Calculated properties

GGA-PBE predicts that ScInGa2O6 [P-3m1, trigonal] has a directionally averaged hole effective mass (harmonic mean) of 2.207 m_e, a polycrystalline shear modulus in the Voigt-Reuss-Hill approximation of 76.80 GPa, a modulus of elasticity (Hill average) of 200.7 GPa, a C11 of 267.6 GPa and a C12 of 134.2 GPa.

GGA-PBEsol predicts that ordered In0.5Al0.5ScSe3 [R3, rhombohedral] has a directionally averaged hole effective mass (harmonic mean) of 0.738 m_e.

GGA-PBEsol gives HfTi2SiO8 [Pmmm, orthorhombic] a directionally averaged hole effective mass (harmonic mean) of 2.313 m_e.

rVV10 gives ordered Ge0.5Si0.5CrTe3 [R3, rhombohedral] a directionally averaged hole effective mass (harmonic mean) of 0.753 m_e, a polycrystalline shear modulus in the Voigt-Reuss-Hill approximation of 17.37 GPa, a modulus of elasticity (Hill average) of 44.09 GPa, a C11 of 91.83 GPa, a C12 of 24.31 GPa and a C13 of 15.26 GPa.

r2SCAN meta-GGA predicts that α-GeS (remark: doubtful) has a directionally averaged hole effective mass (harmonic mean) of 0.503 m_e. As measured, it has a hole mass of 2.44 m_e (orthorhombic layered, along c, 77 K, ARPES).

GGA-PBE gives MgPb2TeO6 [Fm-3m] (remark: doubtful) a directionally averaged hole effective mass (harmonic mean) of 1.581 m_e.

GGA-PBEsol gives ordered Ge0.25Si0.75O2 [C2/m, monoclinic] (+1% biaxial strain in (100), no Poisson relaxation) a directionally averaged hole effective mass (harmonic mean) of 1.248 m_e and a ⟨σ∥⟩ (tension positive) of 6.858 GPa.

PBE+D3(BJ) gives ordered Ti0.5Zr0.5S2 [P3m1, trigonal] (-0.75% [11-20] uniaxial strain) (remark: doubtful: the gap is so narrow that the bands may be inverted) a directionally averaged hole effective mass (harmonic mean) of 0.559 m_e.

r2SCAN meta-GGA predicts that NaCuS [P4/nmm] has a directionally averaged hole effective mass (harmonic mean) of 0.546 m_e.

SCAN predicts that Ba2TiSnO6 [P4/mmm, tetragonal] (-1% (110) biaxial strain) has a directionally averaged hole effective mass (harmonic mean) of 1.168 m_e.

r2SCAN meta-GGA gives ordered SrHf0.5Ti0.5O3 [P4/mmm, tetragonal] (P = 3 GPa) (remark: doubtful) a directionally averaged hole effective mass (harmonic mean) of 1.239 m_e.

DFT-LDA predicts that a two-dimensional structure of InSe (biaxial strain ε∥ = +1%) (remark: doubtful) has a directionally averaged hole effective mass (harmonic mean) of 3.114 m_e.

PBE+D3(BJ) gives Mg3Ag2Se4 [P-43m, cubic] a directionally averaged hole effective mass (harmonic mean) of 0.252 m_e, a polycrystalline shear modulus in the Voigt-Reuss-Hill approximation of 4.16 GPa, a modulus of elasticity (Hill average) of 12.14 GPa, a C11 of 61.46 GPa and a C12 of 42.25 GPa.

revPBE+D3(BJ) gives a two-dimensional structure of ordered InGa0.5Al0.5Se3 (biaxial strain ε∥ = +3%) a directionally averaged hole effective mass (harmonic mean) of 0.547 m_e.

r2SCAN meta-GGA gives Sr3As4 [Fdd2] a directionally averaged hole effective mass (harmonic mean) of 1.067 m_e.

GGA-PBE gives Ta2NbVO10 [Pm, monoclinic] (-0.8% (001) biaxial strain) a directionally averaged hole effective mass (harmonic mean) of 2.777 m_e, an energy relative to the unstrained structure of 1.465 meV/atom and a ⟨σ∥⟩ (tension positive) of -1.911 GPa.

GGA-PBE predicts that In2GaAl3P6 [P-4m2, tetragonal] (-1% (110) biaxial strain) has a directionally averaged hole effective mass (harmonic mean) of 0.271 m_e.

LAK predicts that KScHf2O6 [Pmm2, orthorhombic] (remark: doubtful) has a directionally averaged hole effective mass (harmonic mean) of 2.129 m_e.

GGA-PBEsol predicts that ordered Sr0.5Ba0.5F2 [P4/mmm, tetragonal] (remark: doubtful) has a directionally averaged hole effective mass (harmonic mean) of 2.839 m_e.

GGA-PBE gives Sn3N4 [I-43d] (remark: doubtful: the gap is so narrow that the bands may be inverted) a directionally averaged hole effective mass (harmonic mean) of 1.933 m_e.

TPSS predicts that BaSrTi2O6 [Pm] (+1.6% biaxial strain in the (100) plane) has a directionally averaged hole effective mass (harmonic mean) of 1.176 m_e.

DFT-LDA gives ordered Ba0.5Sr0.5ZrO3 [Pmm2, orthorhombic] (-1.2% [001] uniaxial strain) (remark: doubtful: the cell's symmetry or starting geometry may have kept it from a lower structure) a directionally averaged hole effective mass (harmonic mean) of 1.208 m_e, an energy relative to the unstrained structure of 2.131 meV/atom and a uniaxial normal stress (compression negative) of -2.624 GPa.

GGA-PBEsol gives Ag2TaNbO6 [R-3] a directionally averaged hole effective mass (harmonic mean) of 1.625 m_e, a polycrystalline shear modulus in the Voigt-Reuss-Hill approximation of 68.65 GPa, a modulus of elasticity (Hill average) of 184.4 GPa, a C11 of 302.0 GPa and a C12 of 130.3 GPa.

BLYP+D3 gives sinoite (Si2N2O) (+2% [100] uniaxial strain) a directionally averaged hole effective mass (harmonic mean) of 1.892 m_e.